First-principles data

We ran DFT (PBE) on Cd₄Te₃Se [P-43m, no. 215] (biaxially strained by -1% in the (111) plane) and found that its volume per atom is 34.2 Å^3/atom. When rhombohedral Sb [R-3m] (at 4.5 GPa) is calculated with PBE+D3(BJ), the volume per atom is 27.8 Å^3/atom. In experiments on Sb (R-3m) at ambient pressure, the volume is 29.96 Å³/atom (4 K, diffraction). When KLaNb2O6 [P4/mmm] (-1% biaxial strain in the (100) plane) is calculated with DFT (PBE), the volume per atom is 13.1 Å^3/atom. We ran DFT (r2SCAN) on Pb₂BiNbO₆ [Amm2, no. 38] and found that its volume per atom is 17.0 Å^3/atom. We ran DFT (PBE) on zincblende GaAs [F-43m, no. 216] and found that its volume per atom is 23.7 Å^3/atom. As measured, it has a volume of 22.59 Å³/atom (diffraction). We ran SevenNet-0 (machine-learned potential) on Sc₂PtPdBi₂ [R3m, no. 160] and found that its volume per atom is 23.2 Å^3/atom. When antifluorite Na₂S (biaxially strained by -1.6% in the (001) plane) is calculated with PET-OMat-S (machine-learned potential), the volume per atom is 23.1 Å^3/atom. In the lab, unstrained Na2S (Fm-3m) shows a volume of 23.39 Å³/atom (diffraction). When Cd₂ZnS₃ [I-4m2, no. 119] (biaxially strained by -3% in the (001) plane) is calculated with Stillinger-Weber (force field), the volume per atom is 22.2 Å^3/atom. We ran DFT (PBEsol) on Cd₃Zn₃SSe₅ [P3m1, no. 156] and found that its volume per atom is 24.7 Å^3/atom. When Ti2PbSnO6 [R-3] is calculated with DFT (PBE), the volume per atom is 15.9 Å^3/atom. When Sb₂B₃N₅ [R3m, no. 160] (under 5 GPa) is calculated with MACE-MPA-0 (machine-learned potential), the volume per atom is 10.0 Å^3/atom. We ran DFT (PBE) on HfCr₁₂Al₃ [P4/mmm, no. 123] and found that its volume per atom is 13.5 Å^3/atom. We ran CHGNet 0.3.0 (machine-learned potential) on cubic V₄GaS₈ (biaxially strained by -0.8% in the (110) plane) and found that its volume per atom is 17.5 Å^3/atom. Experiment gives unstrained V4GaS8 (F-43m) a volume of 17.34 Å³/atom (diffraction). When Au₂NiSn [Fm-3m, no. 225] is calculated with DFT (PBEsol), the volume per atom is 16.5 Å^3/atom. When Ru2Ir5Co5 [P3m1] (-0.75% biaxial strain in the (0001) plane) is calculated with DFT (PBEsol), the volume per atom is 12.5 Å^3/atom. We ran DFT (PBEsol) on HfTi₃Si₂Ge₂ [Pm, no. 6] (under 4.5 GPa) and found that its volume per atom is 15.2 Å^3/atom.